Calculated properties

a (0001)-oriented Co2PtNi3 surface [R-3m] (18.5 Å thick film) was studied in HSE06, where its vacuum work function equals 4.43 eV.
Y substituting for Hf in ScHfP2 [I41/amd] (1 in 8) was studied in HSE06, where its ΔE_sub equals -0.80 eV.
Ge3C [R-3m] was studied in MACE-MPA-0 (machine-learned potential) (remark: without LO-TO splitting), where its ω_max(Γ) equals 505 cm-1.
Within PBEsol, a (1 1 0)-oriented Sc5Ru4Au surface [P4/mmm] (4.5 Å thick film) is found to have a surface formation energy of 1.82 J m⁻².
Cobalt-site tungsten (W_Co) (6-fold site) in Hf4Co7Ge6 [Im-3m] (1 in every 14 substituted) was studied in PBEsol, where its N(E) within ~0.4 eV of E_F equals 0.485 states/eV per atom.
Within HISS, the (11-20) surface of Cu2Al3 [P-3m1] (8.2 Å film) (remark: doubtful) is found to have a N(E) within ~0.2 eV of E_F of 0.179 states/eV per atom.
Within PBEsol, a (1 1 0)-oriented Hf3MoRu2 surface [P4/mmm] (9.1 Å thick film) is found to have a surface formation energy of 2.54 J m⁻².
Within r²SCAN, a (1 1 0)-oriented Pb2SeO4F2 surface [C2/c] (8.7 Å thick film) is found to have an E_vac − E_VBM of 6.23 eV.
Within PBEsol+DMFT, FePd6In [P4/mmm] is found to have a highest long-lived on-site d-electron moment in the paramagnetic (PM) phase of 3.016 μ_B and a largest unscreened (instantaneous) d-shell local moment of 3.125 μ_B.
MgIrNiGa [F-43m] was studied in r²SCAN, where its a-axis length equals 5.988 Å.
A neutral Ca vacancy in Ca2HgI4 [R-3m] (28-atom cell) was studied in rVV10, where its calculated widest band gap in the vicinity of the Fermi level equals 1.698 eV and its calculated energy separation between the highest filled and lowest empty states equals 0.727 eV.
Within LDA, an atomically thin sheet of ZrSe2Cl2 [C2/m] (layer number N = 1) (remark: doubtful: it includes the strain energy of another functional's geometry) is found to have an E_f of -1.43 eV/atom.
Within HSEsol, MnTe2 [P-3m1] is found to have a calculated bandgap of 0.00 eV.
Na substituting for Ta in M'-YTaO4 [P2/c] (12.5% Na) was studied in r2SCAN+D3(BJ)-ATM, where its cell spin magnetic moment equals 4 μ_B and its highest spin magnetic moment among all atomic sites equals 0.812 μ_B.
Within DD-r2SCANH, a neutral boron-on-nitrogen antisite defect (B_N) in r-BN [R3m] (64-atom simulation cell) (remark: doubtful) is found to have a calculated widest band gap in the vicinity of the Fermi level of 3.565 eV. In the lab, undoped BN (3-layer polytype, R3m) shows an optical gap of 5.95 eV (8 K, micro-photoluminescence).
Ba2GaTe4 [P21/m] was studied in rev-vdW-DF2 (remark: doubtful: the k-mesh, or the interpolation on it, may be too coarse), where its N(E) within ~0.4 eV of E_F equals 0.049 states/eV per atom.
The (11-20) surface of CoPdNi4 [P3m1] (5.1 Å film) was studied in PBEsol, where its N(E) within ~0.2 eV of E_F equals 1.626 states/eV per atom, its spin polarization near E_F equals -80.50 % and its highest spin magnetic moment among all atomic sites equals 1.953 μ_B.
Within HSE06, niobium-site silver (Ag_Nb) (site 2 of 2) in monoclinic Nb6C5 [C2/m] (1 in every 18 substituted) is found to have a N(E) within ~0.4 eV of E_F of 0.245 states/eV per atom.
Within HSEsol, silicon-site gallium (Ga_Si) (5-fold site) in Sr2Pt4NiSi3 [P-4m2] (1 in every 12 substituted) is found to have a N(E) within ~0.4 eV of E_F of 0.421 states/eV per atom.
Within optB88-vdW, tin-site antimony (Sb_Sn) in Pd5SnP [P4/mmm] (1 in every 4 substituted) is found to have a N(E) within ~0.4 eV of E_F of 0.435 states/eV per atom.
Within HSE06, a (10-10)-oriented AuCu2Sn3 surface [P-3m1] (10.9 Å thick film) is found to have a N(E) within ~0.2 eV of E_F of 0.367 states/eV per atom.
a (0 0 1)-oriented FeCo4Ni8 surface [C2/m] (10.1 Å thick film) was studied in r²SCAN, where its magnetic moment per atom equals 1.27 μB per atom.
Oxygen-site arsenic (As_O) in rutile SnO2 (3.12% As-doped) was studied in r2SCAN+D3(BJ), where its cell spin magnetic moment equals 1 μ_B and its highest spin magnetic moment among all atomic sites equals 0.471 μ_B.
Within PBEsol, a slab cut parallel to the (001) plane of Ba2CuP2O8 (~13 Å thick, outermost O replaced by S) is found to have a nearest-neighbor distance averaged over all atoms of 1.821 Å, a thickness between the outermost atoms of 13.00 Å and a first-neighbor distance from a substitutional site to the film's host atoms of 1.974 Å.
Within r²SCAN, Au substituting for Ni in Ca3PtPd2Ni6 [C2/m] (1 in 18) is found to have an a-axis length of 8.792 Å, a b of 5.033 Å, a unit-cell edge length c of 9.045 Å, an average bond length at the dopant site (7 nearest neighbors) of 2.659 Å and a relative change in volume per atom of 1.564 %.
Arsenic-site lead (Pb_As) in Ca2AlGeAs [P-1] (1 in every 6 substituted) was studied in LDA (remark: doubtful: it includes the strain energy of another functional's geometry), where its ΔE_sub equals 2.29 eV.
Co2PdAl3 [P4/mmm] was studied in GAM (remark: doubtful: it includes the strain energy of another functional's geometry), where its E_f equals -0.57 eV/atom.
In substituting for Cr in Cr3Si [Pm-3n] (1 in 24) was studied in rMS-RPBEl, where its N(E) within ~0.4 eV of E_F equals 0.719 states/eV per atom.
Within r²SCAN, BaMoF6 [R-3] is found to have an E_f of -3.25 eV/atom.
Within LDA, Fe2Ir [C2/m] (remark: doubtful: it includes the strain energy of another functional's geometry) is found to have an E_f of 0.13 eV/atom.
Magnesium-site lithium (Li_Mg) (next to 1 Cu, 9 Mg and 2 Y) in Mg11YCu [C2/m] (4.55% Li-doped) was studied in HSE06, where its N(E) within ~0.4 eV of E_F equals 0.382 states/eV per atom.
A (10-11) slab of ecandrewsite (ZnTiO3) (12.5 Å thick film) was studied in HISS, where its electron affinity equals 2.95 eV.